formula & space group & system & experiment & method & remark & result \\
\hline
InSbTe3 & Pnma, no. 62 & - & - & r²SCAN+rVV10 & - & V/N 33.4 Å3/atom \\
CeB & Cmcm, no. 63 & - & - & r2SCAN meta-GGA & - & net spin moment 0.00 μ_B/atom \\
corundum-type dicobalt trioxide & - & - & - & r²SCAN+U & - & formation energy -1.18 eV/atom \\
PrCoSn2 & P21/m & - & - & r2SCAN meta-GGA & 4f moments left out & net spin moment 0.00 μ_B/atom \\
Sc2YGe6SbTe12 & C2/m, no. 12 & (13-3)-oriented surface, slab: large & - & the study of adsorption in HSE06+D4 (starting from r²SCAN+rVV10's structures) & - & ΔE_ads(CO) at the HSE06-D4 level -0.69 eV \\
Sc4CoSb4 & P-43m & - & - & r2SCAN meta-GGA & - & calculated band-gap energy 0.00 eV \\
ScCa2SbN4 & P4_122, no. 91 & - & - & r²SCAN+rVV10 & - & formation energy -1.09 eV/atom \\
8H-zinc monosulfide & P6_3mc, no. 186 & - & volume 19.71 Å³/atom (8-layer polytype, diffraction) & HSE06 hybrid DFT & - & V/N 20.0 Å3/atom \\
Cu3O4 & C2/c, no. 15 & - & - & r²SCAN+U+rVV10 & - & modulus of rigidity 40 GPa; E-modulus 103 GPa \\
ilmenite nickel titanium trioxide & R-3, no. 148 & - & volume 10.08 Å³/atom (diffraction) & r2SCAN meta-GGA & - & V/N 10.0 Å3/atom \\
GaHf3C & Cmcm, no. 63 & (010)-oriented surface & - & RPBE & - & DFT-RPBE adsorption energy E_ads of H -1.03 eV \\
Zn7MgSe8 & F-43m, no. 216 & - & - & r²SCAN+rVV10 & - & V/N 22.9 Å3/atom \\
Zn2PCl & I-42d, no. 122 & - & - & r²SCAN+rVV10 & - & formation energy -0.67 eV/atom \\
Ti5Si & R32, no. 155 & - & - & r2SCAN meta-GGA & - & modulus of rigidity 53 GPa; E-modulus 140 GPa \\
Zn2Ag2Sc3 & I4/mmm, no. 139 & (001)-oriented surface & - & r2SCAN meta-GGA & - & work function Φ 4.15 eV \\
ScBiO4 & Cmmm, no. 65 & - & - & r2SCAN meta-GGA & - & V/N 12.9 Å3/atom \\
Tl6SiCS7 & R3, no. 146 & - & - & r²SCAN+rVV10 & - & theoretical density 6.14 g cm⁻³; decomposition energy (negative if stable) 88 meV/atom; energy of cohesion 3.59 eV/atom \\
manganese aluminum & Pmma, no. 51 & - & - & r2SCAN meta-GGA & - & modulus of rigidity 79 GPa; E-modulus 185 GPa \\
V2Cr3Fe3Li4O16 & P-1, no. 2 & - & - & r²SCAN+U & - & formation energy -2.17 eV/atom \\
cubic Heusler GaMnNi2 & - & (110)-oriented surface & - & RPBE & - & DFT-RPBE adsorption energy E_ads of H -0.57 eV; ΔE_ads(CH3) at the RPBE level 0.89 eV; RPBE-calculated ΔE_ads(H) − ΔE_ads(CH3) -1.46 eV \\
BaPd & Fm-3m & - & - & r²SCAN+rVV10 & - & formation energy -0.42 eV/atom \\
Cu2Pd5RuSc8 & P4/nmm, no. 129 & - & - & r2SCAN meta-GGA & - & V/N 17.5 Å3/atom \\
silicon(IV) oxide & I-42d, no. 122 & - & - & DD-r²SCANH & - & bandgap difference (lowest direct − fundamental, DD-r2SCANH) 0.00 eV \\
Nb6O & Fddd, no. 70 & - & - & DFT (PBEsol) & - & modulus of rigidity 68 GPa; E-modulus 185 GPa \\
FeTlO3 & Pnma, no. 62 & (120)-oriented surface & - & r²SCAN+U & - & surface energy σ 1.09 J/m² \\
MoAs2S & P-1, no. 2 & - & - & r2SCAN meta-GGA & - & formation energy -0.45 eV/atom \\
In2Cd4Mg13Te18 & Pmm2, no. 25 & (332)-oriented surface & - & r2SCAN meta-GGA & - & surface energy σ 0.32 J/m² \\
TlAlO2 & R-3m & (11-23) surface & - & r2SCAN meta-GGA & - & surface energy σ 0.19 J/m² \\
Cu9O10 & P-1, no. 2 & - & - & r²SCAN+U+rVV10 & - & K_0 138 GPa \\
Mg2Tb3B4 & P-3m1, no. 164 & - & - & r²SCAN+rVV10 & - & modulus of rigidity 49 GPa; E-modulus 122 GPa \\
AlCdCuTe3 & Cm, no. 8 & - & - & r2SCAN meta-GGA & - & electronic contribution to the dielectric constant from r2SCAN 8.42 \\
Zr2MoAl3 & Cmcm & - & - & r2SCAN meta-GGA & - & V/N 17.9 Å3/atom \\